Simulation summary

Task: estimate the HSE06+D3(BJ) result for monoclinic C₂₂H₁₄N₂O₂S (C2/c, #15) (biaxially strained by -0.8% in the (100) plane).
Answer: calculated band gap E_g 2.5 eV

Task: estimate the DD-r2SCANH result for trigonal NaAlW₂O₈ (P3̄m1, #164).
Answer: calculated band gap E_g 7.9 eV

Task: estimate the HSE06 result for trigonal Sn₃Br₄I₂ (P3̄m1, #164).
Answer: calculated band gap E_g 2.6 eV

Task: estimate the MS0 result for CrRh2Pb (I4/mmm).
Answer: calculated band gap E_g 0.0 eV

Task: estimate the r2SCAN+D3(BJ) result for triclinic C₁₂H₁₀N₂Te₂ (P1, #1) (under an applied pressure of 4.5 GPa).
Answer: calculated band gap E_g 1.5 eV

Task: estimate the HSE06 result for Ga6P2AsSb3 (P3m1) (-1% biaxial strain in the (0001) plane).
Answer: calculated band gap E_g 0.3 eV

Task: estimate the AM05 result for tetragonal Ba₆Bi₃N₂ (I4/mmm, #139).
Answer: calculated band gap E_g 0.0 eV

Task: estimate the optB86b-vdW result for tetragonal ZrTaFe₂Ir₂Ga₂ (P4̄m2, #115).
Answer: calculated band gap E_g 0.0 eV

Q: What does PBEsol give for TlCu2InCl6 (R-3) (-0.75% uniaxial strain along [11-20])?
A: The calculated band gap E_g is 1.2 eV.

Task: estimate the HSE06 result for chalcopyrite MgGeP₂ (under an applied pressure of 6 GPa).
Answer: calculated band gap E_g 1.9 eV
In experiments on MgGeP2 (sphalerite, F-43m) at ambient pressure, the band gap is 2.0 eV.

Task: estimate the PBEsol result for triclinic MoFe₃B₄ (P1̄, #2).
Answer: calculated band gap E_g 0.0 eV

Task: estimate the HSE06 result for SrGaBO4 (Pnma).
Answer: calculated band gap E_g 5.4 eV

Task: estimate the OFR2 result for tetragonal Co₃Al₄ (I4/mmm, #139).
Answer: calculated band gap E_g 0.0 eV

Q: What does HSE06 give for rhombohedral BaSrHf₂O₆ (R3m, #160)?
A: The calculated band gap E_g is 5.2 eV.

Task: estimate the HSE06+D3(BJ) result for monoclinic C₁₀H₈BrSb₃O₂ (P2₁/m, #11).
Answer: calculated band gap E_g 0.8 eV

Q: What does HSE06 give for tetragonal AcInOSe₂ (P4/nmm, #129) (lattice fixed to that of AcInOS₂)?
A: The calculated band gap E_g is 1.4 eV.

Q: What does vdW-DF-cx give for hexagonal Hf₄AuC₂As (P6̄m2, #187)?
A: The calculated band gap E_g is 0.0 eV.

Q: What does PBEsol give for monoclinic BaSr₂Mg₃O₆ (C2, #5)?
A: The calculated band gap E_g is 3.1 eV.

Task: estimate the HSE06 result for orthorhombic KInS₂ (Pccn, #56) (lattice fixed to that of AgInS₂) (remark: doubtful: a control may not isolate what it is meant to, or may not be quite as described).
Answer: calculated band gap E_g 2.6 eV

Q: What does N12 give for YSi2 (Fm-3m)?
A: The calculated band gap E_g is 0.0 eV.
Measurements on YSi2 (phase not stated) find a band gap of 0 eV (metallic, no gap).

Q: What does HSE06@PBE give for monoclinic ordered Cd₀.₂₅Zn₀.₇₅O (Cm, #8) (lattice fixed to that of MgZn₃O₄)?
A: The calculated band gap E_g is 2.1 eV.
Experimentally, Cd0.25Zn0.75O (alloy, P63mc) has a band gap of 2.46 eV (film, near-band-edge luminescence).

Q: What does HSE06 give for rhombohedral Fe₃Cu₄ (R3, #146) (biaxially strained by +3% in the (101̄0) plane)?
A: The calculated band gap E_g is 0.0 eV.

Task: estimate the HSE06 result for orthorhombic Cu₄In₄Se₇S (Imm2, #44) (under uniaxial strain of -1.2% in the [010] direction).
Answer: calculated band gap E_g 0.8 eV

Q: What does GAM give for CO2 (P42/mnm) (started as P41212)?
A: The calculated band gap E_g is 6.5 eV.